DFT results

Calculations on PbZn4Sn3O12 (R3) with r2SCAN+rVV10 yield a volume of 11.4 Å³/atom.
With DFT-r2SCAN, we obtain for KNdBe₄P₄ (P3̄m1) a volume of 17.5 Å³/atom.
Calculations on Na3PO4 (R3c) (ion: Na, by: vacancy) with the learned potential PET-MAD (on structures that it relaxed and DFT didn't) yield a Na vacancy migration barrier from a machine-learned potential of 0.03 eV and a MLIP migration energy for three-dimensional vacancy-mediated Na diffusion of 0.43 eV.
With DFT-r2SCAN, we obtain for LaMgGa (P-62m) a crystallographic density D_x of 5.04 g/cc, a signed distance to the hull of all other phases (positive above) of -45 meV per atom, a cohesive energy (E_coh) of 3.38 eV atom⁻¹ and a density of states at the Fermi level of 0.14 per eV per atom.
With DFT-PBE, we obtain for LaZr₂Mo₆ (P3̄m1) a crystallographic density D_x of 8.62 g/cc, a cohesive energy (E_coh) of 6.02 eV atom⁻¹ and a density of states at the Fermi level of 0.78 per eV per atom.
With DFT-r2SCAN, we obtain for ZnBe₂O₃ (Cmc2₁) a bulk modulus B of 193 GPa.
Calculations on Rb₂RaH₄ (I4̄2d) (ion: H, by: vacancy, directions: 3) with PBEsol (on a learned potential's structures, which DFT didn't relax again where its forces were small, with any size correction from that potential's own relaxations) yield a 3D percolation barrier for vacancy-mediated H migration of 0.19 eV.
With r2SCAN+rVV10, we obtain for LiY₂Os (Fm3̄m) a volume of 20.6 Å³/atom.
Calculations on Bi₃Rh₃W₅O₂₄ (P1) with DFT-r2SCAN yield a crystallographic density D_x of 8.36 g/cc, a signed distance to the hull of all other phases (positive above) of 49 meV per atom and a cohesive energy (E_coh) of 5.53 eV atom⁻¹.
Calculations on a (101̄4)-oriented surface of BaPbTe₂ (R3̄m) with r2SCAN+rVV10 yield a valence band maximum below the vacuum level of 4.66 eV.
With an optimally tuned hybrid (PBE-based), we obtain for ThBrF3 (Pnma) an optimally tuned short-range exact-exchange fraction of 46.9 % and a WF spread Ω for the orbital used to tune the hybrid of 2.56 Å².
With DFT-PBE, we obtain for a (1 1 0)-oriented surface of La₂ScMg (Fm3̄m) a surface energy per unit area of 0.82 J/m^2.
Calculations on cubic Cs₂TlAgCl₆ with r2SCAN+rVV10 yield a magnetization M of 0.00 μB per atom.
With DFT-PBEsol, we obtain for ScNbRh2As2 (P21/m) a volume of 15.5 Å³/atom.
With DFT-r2SCAN, we obtain for Ca₂NdNbO₆ (R3) a crystallographic density D_x of 4.94 g/cc and a signed distance to the hull of all other phases (positive above) of 21 meV per atom.
Calculations on Ru₄SiAs (P2₁/m) with DFT-PBE yield a volume of 13.7 Å³/atom.
Calculations on 2H-CdI₂ with r2SCAN+D4 yield a volume of 36.6 Å³/atom. When CdI2 (P3m1) is measured, the volume is 35.48 Å³/atom (diffraction).
Calculations on a (1 0 0)-oriented surface of half-Heusler LaPdBi (alternative termination) with r2SCAN+rVV10 (remark: may be polar) yield a surface energy per unit area of 1.04 J/m^2.
With DFT-r2SCAN, we obtain for NaZr₄Se₅ (R3m) a crystallographic density D_x of 6.22 g/cc, a cohesive energy (E_coh) of 5.18 eV atom⁻¹ and a density of states at the Fermi level of 0.403 per eV per atom.
Calculations on MnOCl (P2₁/m) with r2SCAN+rVV10 yield a largest atomic magnetic moment of 3.23 Bohr magnetons, a spontaneous magnetization of 0.00 T and a lowest energy among non-FM spin configurations, referenced to FM of -51 meV per magnetic atom.
Calculations on Al2TeS2 (Cc) with DFT-HSE06 yield a calculated bandgap of 2.19 eV.
Calculations on a (1 1 0)-oriented surface of ZnAl₂Te₄ (I4̄) with HSE06, with the vacuum from r2SCAN+rVV10 yield an ionisation potential at the HSE06 level of 6.16 eV and an E_vac − E_C (HSE06) of 3.87 eV.
With DFT-r2SCAN, we obtain for LaRh2P2 (P4/nmm) a crystallographic density D_x of 7.96 g/cc, a signed distance to the hull of all other phases (positive above) of 0 meV per atom, a cohesive energy (E_coh) of 5.55 eV atom⁻¹ and a density of states at the Fermi level of 0.50 per eV per atom.
Calculations on MgPtAs (F4̄3m) with DFT-r2SCAN yield a volume of 18.5 Å³/atom.
Calculations on the cation-first MgZn₂CdSe₄-on-Ga₃InAs₄ heterojunction at a strain of +0.4% with HSE06 with PBE spin-orbit shift and PBE potential alignment (remark: positive if it keeps its carrier in the second material) yield a ΔE_v of 1.51 eV and a CB offset of -0.0220 eV.
Calculations on a (101̄3)-oriented surface of SrAgAs (P6₃/mmc) with DFT-PBE yield a surface energy per unit area of 0.75 J/m^2.
Calculations on the (111) surface of ThN2H2 (Pa-3) with r2SCAN+rVV10 yield a surface energy per unit area of 0.81 J/m^2.
Calculations on SiC: 4H-SiC with 1 C and 1 N added, and 2 Si removed, structure 91e0d0 with PBEsol yield an E_rel (start = 0) of -0.65 eV.
With DFT-r2SCAN, we obtain for KBiW₂O₈ (C2/c) a magnetization M of 0.00 μB per atom.
With HSE (33% exact exchange) defect energies in mass action, we obtain for GaAs grown in a hydrogen ambient (10^−1 bar, 600 °C, anion share 0.33) with Zn at a doping level of 10^18.8 cm⁻³ and given a post-growth anneal at 475 °C a log10 of the free hole concentration p in cm⁻³ of 18.80 and a dopant supersaturation of -0.187 eV.
With r2SCAN+rVV10, we obtain for Cd(OH)2 (P-3m1) a volume of 9.7 Å³/atom. Measurements on Cd(OH)2 (Cm) find a volume of 9.85 Å³/atom (diffraction).
Calculations on the (100) surface of RaPtP (P213) with DFT-r2SCAN yield a surface energy per unit area of 0.66 J/m^2.